| Compound | Symmetry | Theory | Volume [Å^3/atom] | expt. |
|---|---|---|---|---|
| V2HfTa2C5 | #44 | MACE-MPA-0 (machine-learned potential) | 10.6 | - |
| Sn3GeI8 | R-3m | LDA | 37.6 | - |
| Ti2Cu12AlNi | #42 | r2SCAN | 12.1 | - |
| rock-salt gallium(III) arsenide | - | GFN1-xTB (tight binding) | 19.6 | GaAs (F-43m): volume = 22.59 Å³/atom (diffraction) |